Calculated properties

Q: What does r²SCAN give for Cu3Au-type NaPb3?
A: The elastic shear modulus is 8.7 GPa, the Young's modulus is 24.1 GPa, the Poisson's ratio is 0.39, the density ρ is 9.13 g/cm3, the inverse volume compressibility is 37.2 GPa and the Ranganathan–Ostoja-Starzewski anisotropy index is 1.0.

Q: What does r²SCAN give for Ba2ZnIn3 (space group Cm)?
A: The elastic shear modulus is 22.6 GPa, the Young's modulus is 55.4 GPa, the Poisson's ratio is 0.23, the density ρ is 6.11 g/cm3, the inverse volume compressibility is 33.1 GPa and the Ranganathan–Ostoja-Starzewski anisotropy index is 0.62.

Q: What does r²SCAN give for CuRhGeS4 (space group Imma)?
A: The elastic shear modulus is 57.9 GPa, the Young's modulus is 147 GPa, the Poisson's ratio is 0.27, the density ρ is 5.05 g/cm3, the inverse volume compressibility is 106 GPa and the Ranganathan–Ostoja-Starzewski anisotropy index is 0.23.

In the lab, SnTe (Fm-3m) shows a shear modulus of 20.8 GPa (isotropic average of measured elastic constants), a Young's modulus of 51.2 GPa (ultrasonic pulse echo), a Poisson's ratio of 0.267 (isotropic average of measured elastic constants) and a density of 6.47 g/cm³. In the lab, SnTe (cubic, Fm-3m) shows a bulk modulus of 45.7 GPa (single crystal, 80 K, from single-crystal elastic constants).
Q: What does r²SCAN+rVV10 give for orthorhombic SnTe (space group Pnma, orthorhombic)?
A: The elastic shear modulus is 15.6 GPa, the Young's modulus is 38.9 GPa, the Poisson's ratio is 0.25, the density ρ is 6.35 g/cm3, the inverse volume compressibility is 24.5 GPa and the Ranganathan–Ostoja-Starzewski anisotropy index is 2.5.

Q: What does r²SCAN give for Mg6Ga2N (space group Fm-3m)?
A: The elastic shear modulus is 29.7 GPa, the Young's modulus is 76.6 GPa, the Poisson's ratio is 0.29, the density ρ is 3.15 g/cm3, the inverse volume compressibility is 60.0 GPa and the Ranganathan–Ostoja-Starzewski anisotropy index is 2.0.

Task: estimate the r²SCAN result for orthorhombic SmPd2Si (space group Pnma, orthorhombic).
Answer: elastic shear modulus 46.1 GPa, Young's modulus 124 GPa, Poisson's ratio 0.34, density ρ 8.99 g/cm3, inverse volume compressibility 129 GPa and Ranganathan–Ostoja-Starzewski anisotropy index 0.18

Q: What does r²SCAN give for tetragonal TlBi2O4Br (space group P4/mmm, tetragonal)?
A: The elastic shear modulus is 21.0 GPa, the Young's modulus is 57.4 GPa, the Poisson's ratio is 0.37, the density ρ is 9.08 g/cm3, the inverse volume compressibility is 64.7 GPa and the Ranganathan–Ostoja-Starzewski anisotropy index is 12.

Task: estimate the r²SCAN result for trigonal SrTaAsO6 (space group P312, trigonal).
Answer: elastic shear modulus 51.0 GPa, Young's modulus 133 GPa, Poisson's ratio 0.30, density ρ 6.00 g/cm3, inverse volume compressibility 99.5 GPa and Ranganathan–Ostoja-Starzewski anisotropy index 1.4

Task: estimate the r²SCAN+U result for monoclinic ZrVO4 (space group P2_1/c, monoclinic).
Answer: elastic shear modulus 106 GPa, Young's modulus 276 GPa, Poisson's ratio 0.30, density ρ 5.05 g/cm3, inverse volume compressibility 223 GPa and Ranganathan–Ostoja-Starzewski anisotropy index 1.2

Q: What does r²SCAN+U give for SrCoRuO6 (space group P312)?
A: The elastic shear modulus is 44.4 GPa, the Young's modulus is 117 GPa, the Poisson's ratio is 0.32, the density ρ is 4.93 g/cm3, the inverse volume compressibility is 96.0 GPa and the Ranganathan–Ostoja-Starzewski anisotropy index is 1.4.

Q: What does r²SCAN give for tetragonal V2Ru3Zn (space group P4/mmm, tetragonal)?
A: The elastic shear modulus is 114 GPa, the Young's modulus is 295 GPa, the Poisson's ratio is 0.29, the density ρ is 9.74 g/cm3, the inverse volume compressibility is 239 GPa and the Ranganathan–Ostoja-Starzewski anisotropy index is 0.06.

Task: estimate the r²SCAN result for tetragonal LaCoPO (space group P4/nmm, tetragonal).
Answer: elastic shear modulus 57.9 GPa, Young's modulus 147 GPa, Poisson's ratio 0.27, density ρ 6.22 g/cm3, inverse volume compressibility 107 GPa and Ranganathan–Ostoja-Starzewski anisotropy index 0.41

Q: What does r²SCAN+rVV10 give for rhombohedral La4Y3ScSe8 (space group R-3m, rhombohedral)?
A: The elastic shear modulus is 36.8 GPa, the Young's modulus is 95.8 GPa, the Poisson's ratio is 0.30, the density ρ is 6.14 g/cm3, the inverse volume compressibility is 80.7 GPa and the Ranganathan–Ostoja-Starzewski anisotropy index is 3.7.

Task: estimate the r²SCAN result for Ga4SnO7 (space group Pmn21).
Answer: elastic shear modulus 25.6 GPa, Young's modulus 64.2 GPa, Poisson's ratio 0.25, density ρ 4.84 g/cm3, inverse volume compressibility 41.7 GPa and Ranganathan–Ostoja-Starzewski anisotropy index 0.77

Task: estimate the r²SCAN result for rhombohedral Cu4Zn3Ga2 (space group R-3m, rhombohedral).
Answer: elastic shear modulus 35.5 GPa, Young's modulus 96.4 GPa, Poisson's ratio 0.36, density ρ 7.99 g/cm3, inverse volume compressibility 113 GPa and Ranganathan–Ostoja-Starzewski anisotropy index 6.4

Task: estimate the r²SCAN result for monoclinic YRhF7 (space group P2_1/c, monoclinic).
Answer: elastic shear modulus 33.7 GPa, Young's modulus 84.1 GPa, Poisson's ratio 0.25, density ρ 4.32 g/cm3, inverse volume compressibility 53.1 GPa and Ranganathan–Ostoja-Starzewski anisotropy index 2.1

Task: estimate the r²SCAN result for HgZnS2 (space group Pmn21).
Answer: elastic shear modulus 23.1 GPa, Young's modulus 62.0 GPa, Poisson's ratio 0.34, density ρ 6.08 g/cm3, inverse volume compressibility 66.4 GPa and Ranganathan–Ostoja-Starzewski anisotropy index 0.28

Task: estimate the r²SCAN+U result for CaMn(PO4)2 (space group C2/m).
Answer: elastic shear modulus 63.4 GPa, Young's modulus 153 GPa, Poisson's ratio 0.21, density ρ 3.41 g/cm3, inverse volume compressibility 77.8 GPa and Ranganathan–Ostoja-Starzewski anisotropy index 0.83

Task: estimate the r²SCAN result for NbMo2 (space group I4/mmm).
Answer: elastic shear modulus 102 GPa, Young's modulus 268 GPa, Poisson's ratio 0.31, density ρ 9.63 g/cm3, inverse volume compressibility 240 GPa and Ranganathan–Ostoja-Starzewski anisotropy index 0.36

Q: What does r²SCAN give for trigonal Pt2AuSn6 (space group P-31m, trigonal)?
A: The elastic shear modulus is 14.5 GPa, the Young's modulus is 41.0 GPa, the Poisson's ratio is 0.41, the density ρ is 9.59 g/cm3, the inverse volume compressibility is 79.4 GPa and the Ranganathan–Ostoja-Starzewski anisotropy index is 6.8.

Q: What does r²SCAN give for orthorhombic AgB3O5 (space group Pna2_1, orthorhombic)?
A: The elastic shear modulus is 39.5 GPa, the Young's modulus is 106 GPa, the Poisson's ratio is 0.34, the density ρ is 3.97 g/cm3, the inverse volume compressibility is 110 GPa and the Ranganathan–Ostoja-Starzewski anisotropy index is 4.4.

Task: estimate the r²SCAN result for rhombohedral Sc8PTe4Se3 (space group R-3m, rhombohedral).
Answer: elastic shear modulus 43.8 GPa, Young's modulus 110 GPa, Poisson's ratio 0.26, density ρ 5.21 g/cm3, inverse volume compressibility 76.7 GPa and Ranganathan–Ostoja-Starzewski anisotropy index 0.85

Task: estimate the r²SCAN result for SrHfGeO5 (space group C2/c).
Answer: elastic shear modulus 49.3 GPa, Young's modulus 129 GPa, Poisson's ratio 0.31, density ρ 6.22 g/cm3, inverse volume compressibility 107 GPa and Ranganathan–Ostoja-Starzewski anisotropy index 3.6

Task: estimate the r²SCAN result for monoclinic Sc2PdSi2 (space group C2/m, monoclinic).
Answer: elastic shear modulus 67.6 GPa, Young's modulus 171 GPa, Poisson's ratio 0.27, density ρ 4.85 g/cm3, inverse volume compressibility 122 GPa and Ranganathan–Ostoja-Starzewski anisotropy index 0.18